We ran PBE+D3(BJ) on monoclinic Hf3ZrS7Se (space group Cm, no. 8) (-2.4% uniaxial deformation along [010]) and found that its lattice constant a is 24.16 Å, its unit-cell parameter b is 3.534 Å, its unit-cell edge length c is 6.296 Å, its theoretical density is 5.963 g/cc, its average distance from each atom to its closest neighbor is 2.538 Å and its shortest Zr–X distance (X in the first shell) is 2.530 Å.
We ran HSE06 on orthorhombic ordered Mg0.5Zn0.5O (space group Pmn21, no. 31) (-0.8% uniaxial deformation along [001]) and found that its computed lowest direct bandgap is 3.365 eV. When Mg0.5Zn0.5O (alloy, P63mc) is measured, the band gap is 4.5 eV (film).
We ran r2SCAN on monoclinic In2GeSiO7 (space group C2/m, no. 12) (C2/m configuration, 100% heteroatomic pairs) and found that its cell volume per atom is 12.5 Å^3/atom.
We ran r2SCAN on vacancy-ordered double perovskite rubidium hexachlorostannate (space group Fm-3m, no. 225) (remark: without LO-TO splitting) and found that its highest-frequency Γ mode without LO–TO splitting is 309 1/cm. Measurements on it find a highest zone-centre phonon of 318 cm⁻¹ (at room temperature, by Raman spectroscopy, on small crystals).
We ran PBE on 4H-zinc(II) sulfide and found that its ΔE (vs. R3m phase) is 0.30 meV/atom.
We ran PBE on β-quartz silicon dioxide (remark: without LO-TO splitting) and found that its highest-frequency Γ mode without LO–TO splitting is 1163 1/cm. Experimentally, SiO2 (rutile (stishovite), P42/mnm) has a highest zone-centre phonon of 967 cm⁻¹ (Raman scattering).
We ran PBE on CsCl-type YRh (under 2 GPa pressure) (remark: without LO-TO splitting) and found that its highest-frequency Γ mode without LO–TO splitting is 144 1/cm.
When tetragonal PbMgO2 (space group P4/nmm, no. 129) is calculated with MACE-MPA-0 (machine-learned potential) (remark: doubtful: it relaxed to a cell whose proportions differ from the given one's by over 8%), the second-order elastic constant C44 is 1.11 GPa and the Poisson's ratio (Voigt–Reuss–Hill average) is 0.227.
When In5GaAlN7 (space group R3m) (+1.2% biaxial strain in the (0001) plane) is calculated with MACE-MPA-0 (machine-learned potential), the cell volume per atom is 14.9 Å^3/atom.
We ran PBE+D3(BJ) on TaMoS4 (space group C2/m) (+3% uniaxial strain along [010], other dimensions held) and found that its computed band gap is 0.00 eV.
When monoclinic Mg3HgS2Se2 (space group Cm, no. 8) is calculated with PBEsol (remark: doubtful: it includes the strain energy of another functional's geometry), the formation enthalpy is -1.03 eV/atom.
We ran PBE+D3(BJ) on hexagonal TaWSe4 (space group P-6m2, no. 187) (+1.5% uniaxial deformation along [11-20]) and found that its density of states within about 0.2 eV of the Fermi energy is 0.418 states/eV per atom, its strain energy is 2.075 meV/atom and its uniaxial normal stress (compression negative) is 2.280 GPa.
When K2MgH4 (space group I4/mmm) (+3.6% biaxial strain in the (001) plane, other dimensions held) is calculated with PBEsol, the softest optical mode frequency at q = 0 (negative if unstable) is 100.4 1/cm, the relative permittivity ε_r (electronic contribution, averaged over directions) is 3.257, the direction-averaged n(0) is 1.805 and the n_e − n_o is -0.051.
We ran PBEsol on Fe2CoNi2 (space group I4mm) (remark: doubtful) and found that its net magnetic moment μ is 1.51 μB/atom.
We ran r²SCAN+D3(BJ) on γ-gallium(II) selenide (-1.2% (0001) biaxial strain) and found that its hole conductivity effective mass (directional harmonic mean) is 0.336 m_e, its strain energy is 3.021 meV/atom and its mean in-plane stress (negative in compression) is -1.604 GPa. Experimentally, GaSe (phase not stated) has a hole mass of 0.5 m_e (density-of-states, approximate value, p-type, Hall constant).
When rhombohedral PbSi3C4 (space group R3m, no. 160) is calculated with SevenNet-0 (machine-learned potential), the second-order elastic constant C44 is 31.04 GPa, the Poisson's ratio (Voigt–Reuss–Hill average) is 0.323, the isotropic aggregate V_P is 6.439 km s⁻¹, the v_t (polycrystal) is 3.289 km s⁻¹ and the elastic Debye temperature θ_D is 476.0 K.
When orthorhombic TaVN2 (space group Pmm2, no. 25) (-3% uniaxial deformation along [100]) is calculated with revPBE, the density of states within about 0.2 eV of the Fermi energy is 0.116 states/eV per atom, the strain energy is 22.97 meV/atom and the uniaxial normal stress (compression negative) is -24.75 GPa.
When orthorhombic NbAl (space group Cmmm, no. 65) is calculated with PET-OMAD-S (machine-learned potential), the K_0 is 144 GPa.
We ran PBE on HfZrGe2O8 (space group Pmmm) (+1% biaxial strain in the (001) plane) and found that its maximum distance from Hf to its first-shell neighbors is 2.098 Å and its (001) out-of-plane strain is -0.345 %.
We ran PBE on hexagonal Ni6BPb2 (space group P-62m, no. 189) and found that its theoretical density is 10.49 g/cc, its average distance from each atom to its closest neighbor is 2.281 Å, its lattice constant a is 6.666 Å, its unit-cell edge length c is 3.197 Å and its mean distance between the lead site and the 9 closest atoms is 2.739 Å.
We ran LDA on orthorhombic ordered Sn0.3Ge0.3Si0.4 (space group Imm2, no. 44) (-0.75% uniaxial deformation along [010]) and found that its strain energy is 0.457 meV/atom and its uniaxial normal stress (compression negative) is -0.811 GPa.
We ran PBE on rhombohedral SmCoCu4Cd (space group R-3m, no. 166) and found that its formation enthalpy is -0.09 eV/atom.
We ran LDA on hexagonal ordered Mo0.5W0.5Se2 (space group P-6m2, no. 187) (remark: doubtful: it includes the strain energy of another functional's geometry) and found that its formation enthalpy is -0.66 eV/atom.
When orthorhombic ordered Hf0.5Zr0.5O2 (space group Pmmn, no. 59) (+2.4% (001) biaxial strain, out-of-plane dimension fixed) is calculated with HSE06@PBE, the computed band gap is 5.83 eV.
When cubic Cs2AgLaCl6 (space group Fm-3m, no. 225) is calculated with PBEsol, the formation enthalpy is -1.90 eV/atom.
When monoclinic PtNi3Si4 (space group Pm, no. 6) is calculated with PBEsol, the density of states within about 0.2 eV of the Fermi energy is 0.288 states/eV per atom.
When orthorhombic Cs2Nb2I3Br3 (space group Amm2, no. 38) (+1% (001) biaxial strain) is calculated with PBEsol, the computed band gap is 0.68 eV.
When tetragonal Mn2FeCoNi12 (space group I4/mmm, no. 139) is calculated with PBE, the computed band gap is 0.00 eV.
When orthorhombic BaAg2SnS4 (space group I222, no. 23) (+1% (001) biaxial strain) is calculated with PBEsol (remark: doubtful: the gap is so narrow that the bands may be inverted), the conduction-band effective mass is 0.30 m_e.
We ran SCAN on orthorhombic Nb3Ru2Al7 (space group Fmmm, no. 69) and found that its density of states within about 0.4 eV of the Fermi energy is 0.647 states/eV per atom.
We ran MACE-MPA-0 (machine-learned potential) on monoclinic CaLa2NbO6 (space group P21/c, no. 14) (remark: without LO-TO splitting) and found that its highest-frequency Γ mode without LO–TO splitting is 562 1/cm.
When rutile niobium dioxide is calculated with PBEsol, the lattice constant a is 4.920 Å, the unit-cell edge length c is 2.885 Å, the theoretical density is 5.940 g/cc and the average distance from each atom to its closest neighbor is 2.011 Å. In the lab, it shows a = 4.84 Å (rutile) and a density of 5.9 g/cm³ (rutile type).